Simulation summary

Compound & Symmetry & System & Functional & Volume [Å³/atom] & observed \\
\hline
GeSe3 & P21/m & +1.6% biaxial strain in the (001) plane & rev-vdW-DF2 & 25.2 & - \\
C10H6Se2 & No. 2 & at 0.5 GPa & r2SCAN+D3(BJ) & 11.2 & C10H6Se2 (P-1) at ambient pressure: volume 12.25 Å³/atom (298 K, diffraction) \\